Simulation summary

Na2As7Te12 [C2/m], compare: mixture by DFT-LDA → volume in LDA 26.35 Å³ per atom, formation energy in LDA -0.112 eV per atom
FeCo2Si3 [Cmmm], compare: mixture by DFT-LDA → volume in LDA 10.11 Å³ per atom, formation energy in LDA -0.566 eV per atom, largest moment on an atom in LDA 0.50 μB
NiThN2 [I4/mcm], compare: mixture by DFT-LDA → volume in LDA 12.14 Å³ per atom, formation energy in LDA -1.189 eV per atom
V2GaAl20 [Fd-3m], compare: mixture by DFT-LDA → volume in LDA 15.80 Å³ per atom, formation energy in LDA -0.092 eV per atom
Sr15LaBiCr15O64 [P-4], compare: mixture by DFT-LDA → volume in LDA 13.14 Å³ per atom, formation energy in LDA -2.631 eV per atom
TlScO3 [Ibca], compare: mixture by DFT-LDA → volume in LDA 12.91 Å³ per atom, formation energy in LDA -2.367 eV per atom
Ba3Nb8HO13 [Cmmm], compare: mixture by DFT-LDA → volume in LDA 12.80 Å³ per atom, formation energy in LDA -2.730 eV per atom
NbPS [Immm], compare: mixture by DFT-LDA → volume in LDA 15.53 Å³ per atom, formation energy in LDA -0.986 eV per atom; vs expt.: volume = 16.08 Å³/atom (diffraction)